Simulation summary

crystal & space group & system & experiment & method & remark & result \\
\hline
Ti$_{2}$AlN MAX phase & - & +2.25% shear strain between [0001] and [11-20] & - & optB88-vdW & - & density of states within about 0.2 eV of the Fermi level 0.477 states/eV per atom; energy relative to the unstrained cell 2.642 meV/atom; shear stress 2.856 GPa \\
V4GaGe & P4/mmm & +2% biaxial strain in the (001) plane & - & DFT (PBEsol) & - & density of states within about 0.2 eV of the Fermi level 0.836 states/eV per atom; energy relative to the unstrained cell 11.09 meV/atom; mean in-plane stress, positive in tension 6.312 GPa \\
Hf$_{2}$BSe & R3m, #160 & - & - & r2SCAN meta-GGA & - & resistivity times mean free path, ρλ (in the basal plane) 13.34 10⁻¹⁶ Ω m²; resistivity times mean free path, ρλ (along c) 47.06 10⁻¹⁶ Ω m² \\
TiTaAlC (titanium tantalum aluminum carbide) & P$\bar{6}$m2, #187 & - & - & HSE12s & - & density of states within about 0.2 eV of the Fermi level 0.272 states/eV per atom \\
beta-MoGe$_{2}$ & I4/mmm, #139 & +1.6% uniaxial strain along [001] & unstrained MoGe2 (Pnma): volume = 15.65 Å³/atom (diffraction) & OFR2 & - & volume 15.1 Å³/atom \\
LuInSe$_{2}$ (lutetium indium selenide) & Cm, #8 & - & - & DFT (PBEsol) & doubtful: it relaxed to a cell whose proportions differ from the given one's by over 8% & formation energy -1.21 eV/atom \\
V-Nb compound VNb$_{3}$ & Fm$\bar{3}$m, #225 & - & - & vdW-DF-cx & - & density of states within about 0.2 eV of the Fermi level 1.550 states/eV per atom; mean Fermi velocity 4.491 10⁵ m/s \\
Ta$_{3}$Mn$_{3}$Ir$_{3}$Al$_{2}$Tl & Imm2, #44 & -2.25% biaxial strain in the (001) plane, other dimensions held & - & DFT (PBEsol) & - & energy relative to the unstrained cell 26.80 meV/atom; mean in-plane stress, positive in tension -13.91 GPa \\
MgHgZn2Te4 & P-4m2 & - & - & HISS & - & theoretical smallest direct gap 1.990 eV \\
Mn-Li compound MnLi$_{5}$ & Cmmm, #65 & - & - & HSE06 hybrid DFT & not the ground state; doubtful: it relaxed to a cell whose proportions differ from the given one's by over 8% & volume 19.5 Å³/atom \\
Sc3Ru3BP2 & P-62m & - & - & HSE06 hybrid DFT & doubtful: it includes the strain energy of another functional's geometry & formation energy -1.27 eV/atom \\
ordered As$_{2}$Se$_{1.5}$Te$_{1.5}$ & Cm, #8 & on the lattice of Sb4Se3Te3 & - & HSE06+D3 & - & theoretical smallest direct gap 0.764 eV \\
Ru-In compound RuIn$_{3}$ & P4$_{2}$/mnm, #136 & +2.4% uniaxial strain along [110] & - & r2SCAN meta-GGA & - & mean transverse strain -0.714 % \\
TiTa$_{3}$Zr$_{2}$N$_{6}$ (titanium tantalum zirconium nitride) & R32, #155 & - & - & DFT (PBEsol) & - & resistivity at 300 K 25.5 μΩ cm \\
Ru-Ni compound Ru$_{2}$Ni$_{3}$ & C2/m, #12 & - & - & HSEsol & - & theoretical band gap 0.00 eV \\
BaRhIrSi$_{2}$ (barium rhodium iridium silicide) & I$\bar{4}$m2, #119 & - & - & SG4 & - & lowest optical phonon at the zone centre (negative if imaginary) 104.2 cm⁻¹ \\
Al$_{3}$N$_{2}$As & I$\bar{4}$m2, #119 & - & - & DFT-LDA & - & density of states within about 0.2 eV of the Fermi level 0.121 states/eV per atom \\
Y2Ir2In & Immm & -3% biaxial strain in the (100) plane & - & DFT (PBEsol) & without LO-TO splitting & highest zone-center phonon 206 cm-1 \\
Pb$_{2}$SnSTe$_{2}$ & P3m1, #156 & at 3 GPa & - & r2SCAN meta-GGA & - & volume 29.4 Å³/atom \\
ordered In$_{0.4}$Ga$_{0.6}$N & Imm2, #44 & - & - & DFT-LDA & doubtful: it includes the strain energy of another functional's geometry & formation energy -0.51 eV/atom \\
Ti-Nb-Cr compound TiNbCr$_{4}$ & F$\bar{4}$3m, #216 & - & - & r2SCAN meta-GGA & - & lattice constant a 6.866 Å; density 7.157 g/cm³; mean distance to the nearest neighbour 2.567 Å \\
BaPdGaSi$_{2}$ (barium palladium gallium silicide) & I4mm, #107 & - & - & PET-OMAD-S (machine-learned potential) & - & volume 20.1 Å³/atom \\
Ba3Se2Te & P-3m1 & - & - & r2SCAN meta-GGA & - & theoretical smallest direct gap 2.360 eV \\
CaLa2SbN & P4/mmm & - & - & DFT (PBEsol) & - & bulk modulus 75 GPa \\
Ti$_{6}$TaAlC$_{4}$ (titanium tantalum aluminum carbide) & P$\bar{6}$m2, #187 & - & - & HSE06 hybrid DFT & - & volume 12.7 Å³/atom \\
NbMoCN & R3m, #160 & at 5 GPa & - & HSE06 hybrid DFT & - & density of states within about 0.2 eV of the Fermi level 0.277 states/eV per atom; mean Fermi velocity 6.846 10⁵ m/s \\
ordered BaPdSi$_{0.5}$Ge$_{2.5}$ & Amm2, #38 & +1.2% shear strain between [010] and [100] & - & HSE06 hybrid DFT & - & density of states within about 0.2 eV of the Fermi level 0.307 states/eV per atom; energy relative to the unstrained cell 0.172 meV/atom; shear stress 0.246 GPa \\
Ni-Pt-Al compound NiPtAl$_{2}$ & P4/mmm, #123 & -1.6% uniaxial strain along [001] & - & r2SCAN meta-GGA & - & lowest optical phonon at the zone centre (negative if imaginary) 114.2 cm⁻¹ \\
CsMg$_{4}$PAs$_{2}$ & P4/mmm, #123 & - & - & DFT (PBEsol) & - & hole mass (harmonic mean over directions) 1.040 m_e; shear modulus (Hill average) 20.72 GPa; Young's modulus (Hill average) 50.40 GPa; elastic constant C11 83.04 GPa; elastic constant C12 15.41 GPa \\
RbNiBiF$_{6}$ (rubidium nickel bismuth fluoride) & P3, #143 & - & - & HSE06 hybrid DFT & - & largest spin moment on one atom 1.794 μB \\
Ti-Cd compound Ti$_{3}$Cd$_{2}$ & R$\bar{3}$m, #166 & - & - & r2SCAN meta-GGA & - & lowest optical phonon at the zone centre (negative if imaginary) 104.6 cm⁻¹ \\
β-AuSe & - & +0.5% uniaxial strain along [001] & - & rVV10 & - & lowest optical phonon at the zone centre (negative if imaginary) 52.83 cm⁻¹ \\